compound	space group	case	method	result	measured
SrO2	Cmcm	-	r2SCAN	static k value 6.4	-
CsGeSbI6	P312	at 1 GPa	MACE-MPA-0 (machine-learned potential)	V/N 46.6 Å³ per atom	-
Pb2Ti3O8	C2/m	+1% biaxial strain in the (010) plane	HSE06	calculated band-gap energy 2.96 eV	-
ceria (CeO₂)	Fm3̄m, no. 225	[001]–[110] shear strain: +3%	HSE06	calculated lowest direct bandgap 3.649 eV	unstrained CeO2 (fluorite, Fm-3m): smallest direct gap = 3.37 eV (powder, diffuse reflectance)